- tetragonal SnNi2Tb2 (P4/mbm, no. 127): DFT (r2SCAN) average volume per atom 19.5 Å3/atom
- cubic CoLiNa2H6 (Fm-3m, no. 225): DFT (r2SCAN) average volume per atom 8.5 Å3/atom
- trigonal Hf3C2N (P-3m1, no. 164): DFT-PBEsol second-order elastic constant C33 503.9 GPa, second-order elastic constant C44 209.0 GPa, ν_VRH 0.192, polycrystalline longitudinal elastic wave velocity v_l 6.305 km s⁻¹, isotropic aggregate V_S 3.895 km s⁻¹, Debye temperature (elastic) 558.8 K
- TaSe2, tantalum-site antimony in a sheet, 1-in-12 replacement: MACE-MPA-0 (machine-learned potential) substitutional energy 2.72 eV
- monoclinic Ge2BiSb3Te8 (Pm, no. 6): HSE06@PBE calculated bandgap 0.45 eV
- omega-Ti: spline MEAM (force field) average volume per atom 17.2 Å3/atom; vs expt.: Ti (P63/mmc): volume 17.66 Å³/atom (diffraction)
- rhombohedral ErCsS2 (R-3m, no. 166), (11-20) face, film 8.1 angstroms in thickness: MACE-MPA-0 (machine-learned potential) surface energy 0.47 J/m²
- tetragonal Ni2Pt4CoFe (I4/mmm, no. 139): hybrid DFT (HSE06) density of states N(E) averaged over approximately E_F ± 0.2 eV 0.383 states/eV per atom, degree of spin polarisation around E_F -48.00 %, maximum local spin moment 3.604 μ_B
- rhombohedral Sb3Te2 (R-3m, no. 166), tellurium-site iodine, 1-in-26 replacement: r²SCAN+D4 density of states N(E) averaged over approximately E_F ± 0.4 eV 0.462 states/eV per atom
- monoclinic AuCu3Co3Sc2 (Cm, no. 8): DFT (r2SCAN) D_calc 8.656 g/cm3, ⟨d_NN⟩ 2.499 Å, lattice constant a 8.317 Å, b lattice parameter 4.711 Å, unit cell dimension c 7.593 Å, β (conventional cell) 122.5 deg
- monoclinic Mo4WS8Se2 (Cm, no. 8): SCAN+rVV10 calculated maximum gap around the Fermi energy 0.581 eV, calculated electronic gap between occupied and empty levels 0.581 eV
- tetragonal AlGaSb2 (P-4m2, no. 115), neutral antimony vacancy (next to 4 Ga), 48-atom cell, chemical potentials of the pure elements: SevenNet-l3i5 (machine-learned potential) (remark: doubtful) defect formation enthalpy ΔH_f 1.90 eV